Calculated properties

In the lab, unstrained MnSe (Fm-3m) shows a density of 5.45 g/cm³. In the lab, unstrained MnSe (NiAs type, P63/mmc) shows a = 3.87, c = 6.3 Å (powder, 4.2 K, neutron diffraction).
Q: What does PBEsol give for MnSe (manganese monoselenide) in P63/mmc (-0.5% strain applied along the [0001] axis)?
A: The cell length a is 3.685 Å, the unit-cell edge length c is 6.016 Å, the mass density is 6.287 g/cc, the nearest-neighbor distance averaged over all atoms is 2.605 Å, the shortest bond length from Se to its first coordination sphere is 2.605 Å and the maximum distance from Se to its first-shell neighbors is 2.605 Å.

Task: estimate the PBEsol result for PbHfO3 (lead hafnium oxide) in I4/m (+3% (001) biaxial strain, out-of-plane dimension fixed).
Answer: hole effective mass (harmonic mean over directions) 1.146 m_e, E_strain 4.698 meV atom⁻¹ and average in-plane stress (tensile positive) 1.768 GPa

Task: estimate the PBEsol result for Ge6O in P-31c.
Answer: cell volume per atom 16.6 Å3/atom

Task: estimate the LDA result for Nb4C3N in Pm-3m.
Answer: Voigt–Reuss–Hill shear modulus 211.6 GPa, isotropic Young's modulus in the Voigt–Reuss–Hill (VRH) scheme 524.2 GPa, second-order elastic constant C11 744.4 GPa, second-order elastic constant C12 128.8 GPa and second-order elastic constant C44 164.1 GPa

Task: estimate the PBE result for CsAuSe in Cmcm.
Answer: hole effective mass (harmonic mean over directions) 0.856 m_e

Task: estimate the PET-OMAD-S (machine-learned potential) result for Sc3RuIr2P3 in Amm2 (-1% isotropic strain within the (010) plane).
Answer: E_strain 3.196 meV atom⁻¹ and average in-plane stress (tensile positive) -3.525 GPa

Task: estimate the PET-OMat-S (machine-learned potential) result for B6PSb5 in P3m1.
Answer: second-order elastic constant C44 78.36 GPa, Poisson's ratio (Voigt–Reuss–Hill average) 0.182, estimated Vickers hardness (empirical correlation) 12.80 GPa, polycrystalline longitudinal sound velocity 6.207 km/s, vt (polycrystal) 3.871 km/s and Debye temperature from elastic constants 491.6 K

Task: estimate the PBE+D3(BJ) result for SeS2 (selenium disulphide) in C2 (+1% isotropic strain within the (010) plane).
Answer: E_strain 0.949 meV atom⁻¹ and average in-plane stress (tensile positive) 0.639 GPa

Task: estimate the RPBE result for γ-MoC in P-6m2.
Answer: ρ0λ within the basal plane 15.24 10⁻¹⁶ Ω m² and out-of-plane (c-axis) ρλ product 18.43 10⁻¹⁶ Ω m²

Q: What does PET-MAD-S 1.6 (machine-learned potential) give for TiW in P21/m (+0.5% isotropic strain within the (001) plane)?
A: The lowest optical phonon frequency at Γ (imaginary shown as negative) is 128.5 cm^-1.

Q: What does revPBE give for Zr10CrSb5 in I422 (+2% uniaxial strain along [110], other dimensions held)?
A: The density of states within about 0.4 eV of the Fermi energy is 0.891 states/eV per atom, the E_strain is 5.743 meV atom⁻¹ and the uniaxial stress (tension positive) is 3.996 GPa.

Task: estimate the PBE result for Nb4CN3 in P3m1.
Answer: cell volume per atom 13.4 Å3/atom

Task: estimate the PBEsol result for SnSi5 in P3m1.
Answer: formation energy 0.11 eV/atom

When Bi2Se3 (R-3m) is measured, the volume is 28.38 Å³/atom (diffraction).
Task: estimate the PBE+D3(BJ) result for α-bismuth triselenide.
Answer: cell volume per atom 28.2 Å3/atom

Task: estimate the LDA result for In3AlP3Sb in Amm2.
Answer: formation energy -0.23 eV/atom

Q: What does PBE give for KBiTi2Se6 in P4/mmm (on the lattice of KBiHf2Se6) (remark: doubtful)?
A: The density of states within about 0.2 eV of the Fermi energy is 0.337 states/eV per atom.